Simulation summary

r2SCAN run on RbLiOs2O6 [P63/mmc] finished: ΔEf = -1.44 eV per atom
r2SCAN run on CrCsMo2O8 [P-3m1] finished: volume per atom = 18.6 Å3/atom
PBE run on GaTi4 [I4/m] finished: ΔEf = -0.22 eV per atom
r2SCAN+rVV10 run on LiCrTe2 [P-3m1] finished: crystallographic density Dx = 5.65 g/cm³, energy relative to competing phases = -20 meV per atom, E_coh = 3.34 eV per atom
r2SCAN run on IK2ORb [P4/mmm] finished: crystallographic density Dx = 3.24 g/cm³, energy relative to competing phases = 10 meV per atom, E_coh = 2.70 eV per atom
r2SCAN run on ThIrGe3 [I4mm] finished: ΔEf = -0.65 eV per atom
r2SCAN run on La2Sn3SrZn3 [P-6m2] finished: crystallographic density Dx = 6.25 g/cm³, energy relative to competing phases = 30 meV per atom, E_coh = 3.34 eV per atom, D(EF) = 0.48 per eV per atom
r2SCAN run on CoGa5U [P4/mmm] finished: ΔEf = -0.38 eV per atom
PBE run on CsMnP [P4/nmm] finished: largest atomic magnetic moment = 2.97 μB, μ_0M_s = 0.00 T, absolute DOS spin polarization at EF = 0.0 %, energy gain of the FM state over the most stable alternative spin configuration = -111 meV per magnetic atom
r2SCAN run on LiB [P-42m] finished: crystallographic density Dx = 1.53 g/cm³, energy relative to competing phases = 346 meV per atom, E_coh = 3.78 eV per atom, D(EF) = 0.11 per eV per atom
r2SCAN run on U2ReIr [Pmm2] finished: ΔEf = -0.23 eV per atom
r2SCAN+U+rVV10 run on LiNiO2 [C2] finished: ΔEf = -1.49 eV per atom; vs measured: LiNiO2 (R-3m): formation enthalpy = -593.2 kJ/mol (powder, 298 K, high-temperature oxide melt drop solution calorimetry)